TaSiC2 (P3m1), neutral Si vacancy (site 4 of 4), 48-atom cell, from the pure elements
functional: LDA
remark: doubtful: it includes the strain energy of another functional's geometry
E_f: 7.32 eV

Te2GeO6 (P21/c), (010) surface, 6.9 Å film
functional: HSE06@PBE
calculated band gap: 3.73 eV

rutile TiO₂, (110)-oriented surface, 9.6 Å thick film
functional: LDA
IP: 7.72 eV
experimental value: ionisation energy = 8 eV ((110) face)

GeSi₃ (Cmcm), boron substituting for silicon (next to 1 Ge and 3 Si), 1 out of 24
functional: PET-OMat-S (machine-learned potential)
substitution energy E_sub: 0.58 eV

Au3Ag (C2/m)
functional: EAM (force field)
mean atomic volume: 16.8 Å^3/atom

NaGe₃P₃ (Pmc2₁), neutral germanium monovacancy (next to 1 Ge and 3 P), supercell of 28 atoms
functional: LDA
remark: doubtful: the cell, or its vacuum, may be too small for this result
calculated widest band gap in the vicinity of the Fermi level: 0.720 eV
calculated highest occupied to lowest unoccupied eigenvalue gap: 0.720 eV
experimental value: undoped NaGe3P3 (Pmc21): optical gap = 2.06 eV (at an unstated temperature, by diffuse reflectance)

Ru₂PtNi (P3m1)
functional: PET-OMat-S (machine-learned potential)
frequency of the lowest Γ-point optical mode (negative values denote imaginary frequencies): 71.54 cm-1

ZrGe₂SiO₈ (Pmmm)
functional: SevenNet-0 (machine-learned potential)
mean atomic volume: 10.3 Å^3/atom

GaAlAsSb (Cm)
functional: LDA
CBM effective mass: 0.04 m_0

PbPd2As2 (P4/nmm), (100) surface, 6.6 Å film
functional: PET-MAD-S 1.6 (machine-learned potential)
specific surface energy: 0.54 J m⁻²

InAlN₂ (P3m1), iron substituting for aluminum, ε_biaxial = +1.6%, strain plane (0001) in the ordered-cell basis, doping level 1/9
functional: PW91
total magnetic moment per cell: 5 μB
max. atomic spin moment m_s: 3.868 μB

Pd2GeSi (Pmc21), (010) surface, 6.3 Å film
functional: PBE
mean nearest-neighbour (NN) spacing: 2.439 Å
slab thickness between the outermost nuclei: 5.108 Å
shortest interatomic distance: 2.360 Å

PbBiFeZrO₆ (Imm2)
functional: BLYP
calculated band gap: 0.81 eV

KYS₂ (R3̄m), (112̄0)-oriented surface, 8.1 Å thick film
functional: HSE06@PBE
IP: 5.40 eV

InGa₂AlO₆ (R3)
functional: PBEsol
remark: doubtful
directionally averaged hole effective mass (harmonic mean): 1.610 m_0

Cd₅HgS₃Se₃ (Pm)
functional: PBE
directionally averaged hole effective mass (harmonic mean): 0.127 m_0

AuGaGeTe₄ (I4̄), neutral tellurium-on-gold antisite defect, supercell of 35 atoms
functional: PBE
average outward breathing displacement of the defect's nearest neighbours: 0.290 Å
maximum host-atom displacement: 0.672 Å

VPtNi (Pmmm), neutral V vacancy (next to 2 Ni, 8 Pt and 2 V), 36-atom cell
functional: PBEsol
DOS near E_F (about ±0.4 eV): 0.901 states/eV per atom

In₂AlGaO₆ (Cm)
functional: B3LYP
calculated band gap: 4.21 eV

SnSi₄C₅ (P3m1), neutral tin-on-silicon antisite defect (site 4 of 4), 30-atom cell, μ_i = μ_i(pure element)
functional: SevenNet-0 (machine-learned potential)
E_f: 2.46 eV

Pb₅S₄Se (Immm), (010)-oriented surface, 11.9 Å thick film
functional: PBEsol
calculated band gap: 1.04 eV

PdNiGeSi (Pmm2), (110) surface, 9.3 Å film
functional: PBEsol
DOS near E_F (about ±0.2 eV): 0.253 states/eV per atom

SnO₂ (P4₂/nmc), neutral tin self-interstitial, 24-atom cell, Sn-rich growth conditions
functional: PBE
E_f: 7.74 eV

Mg₂CdZnO₄ (Pmm2), bismuth substituting for zinc, 1 out of 4
functional: PBEsol
substitution energy E_sub: 2.67 eV

Ga₂Al₂N₃P (P3m1), neutral nitrogen-on-phosphorus antisite defect, 32-atom cell, μ_i = μ_i(pure element)
functional: PBE
remark: doubtful: it includes the strain energy of another functional's geometry
E_f: -2.40 eV

KMo2AgC2 (P-6m2)
functional: PET-OMat-S (machine-learned potential)
frequency of the lowest Γ-point optical mode (negative values denote imaginary frequencies): 58.95 cm-1

CdZnS₂ (P3m1), (112̄0)-oriented surface, 7.9 Å thick film
functional: PBEsol
mean nearest-neighbour (NN) spacing: 2.328 Å
slab thickness between the outermost nuclei: 6.550 Å
shortest interatomic distance: 2.243 Å

Mg₅AlIn (C2/m)
functional: PBE
mean interatomic distance between indium and its 10 nearest neighbouring atoms: 3.079 Å
mean interatomic distance between aluminum and its 10 nearest neighbouring atoms: 2.972 Å

LaSi₂NbO₈ (I4̄m2), (100)-oriented surface, 3.4 Å thick film
functional: PBEsol
electron affinity χ: 5.37 eV

ZnI₂ (P4₂/nmc), sheet, 1 ML
functional: r2SCAN+D3(BJ)
IP: 6.30 eV

GaAlO₃ (R3̄), (0001)-oriented surface, 8.9 Å thick film
functional: PBE
IP: 6.52 eV

LaNi2SiGe (Fmm2)
functional: LAK
remark: doubtful
DOS near E_F (about ±0.4 eV): 0.685 states/eV per atom